| Compound | Space group | Case | Method | Remark | Result | lab value |
|---|---|---|---|---|---|---|
| α-NaVO3 | C2/c | (001) surface, 5.5 Å film | DFT (PBEsol) | - | electron affinity 4.11 eV | - |
| LiInO | Cmmm | V_O^{0} defect, biaxial ε∥ = -0.8%, (110) plane in the ordered lattice's basis, cell size 24 atoms, μi at pure-element values | SevenNet-0 (machine-learned potential) | - | defect formation enthalpy ΔHf 2.19 eV | - |
| ordered Sn1.5Ge0.5C | P3m1 | (11-20) surface plane, d_slab = 3.8 Å | DFT (PBEsol) | - | ionization energy 4.70 eV | - |
| ordered Zr0.5Ti0.5O2 | Pc | - | DFT (PBEsol) | - | volume 10.8 Å³/atom | - |
| Al2KRbF8 | Cmmm | - | DFT-LDA | doubtful: it includes the strain energy of another functional's geometry | ΔHf -3.65 eV atom⁻¹ | - |
| WMoGeSi3 | Pm | - | r2SCAN+rVV10 | - | mean density of states in a window of roughly ±0.4 eV centred on EF 0.120 states/eV per atom | - |
| MgZnSi2O6 | R3 | - | MACE-MPA-0 (machine-learned potential) | - | volume 9.2 Å³/atom | - |
| α-V2O5 | Pmmn | (010) surface, 5.8 Å film | DFT-LDA | - | calculated energy gap 1.40 eV | bulk V2O5 (orthorhombic layered (Pmmn)): optical gap = 2.38 eV (optical reflectance) |
| SnSiO4 | Cmmm | - | DFT-LDA | - | calculated lowest direct bandgap 2.412 eV | - |
| magnesium ditantalate (MgTa2O6) | P42/mnm | (001) surface plane, d_slab = 9.2 Å | DFT (PBEsol) | - | electron affinity 5.00 eV | - |
| Li2PNO2 | Cmc21 | neutral N interstitial, 48-atom cell, from the pure elements | PBE+D3 | doubtful: it includes the strain energy of another functional's geometry | defect formation enthalpy ΔHf 4.00 eV | - |
| IrPtGeSi | Pmc21 | (110) surface, 9.3 Å film | DFT (PBEsol) | - | avg. NN distance rNN 2.413 Å; film thickness t from the outermost nuclear positions 8.295 Å; minimum interatomic distance 2.371 Å | - |
| Ge3C | P63mc | neutral Cu interstitial, 32-atom cell, Ge-rich | r2SCAN meta-GGA | doubtful: it includes the strain energy of another functional's geometry | defect formation enthalpy ΔHf 2.35 eV | - |
| TiPBr | Pmmn | - | PET-OMAD-S (machine-learned potential) | doubtful: it includes the strain energy of another functional's geometry | ΔHf -1.01 eV atom⁻¹ | - |
| GaIn5Se6 | Cm | - | r2SCAN+D3(BJ) | - | directional harmonic mean hole mass ⟨1/mh*⟩⁻¹ 0.237 m_0 | - |
| WSeTe | P63mc | - | HSE06 hybrid DFT | - | calculated energy gap 1.11 eV | - |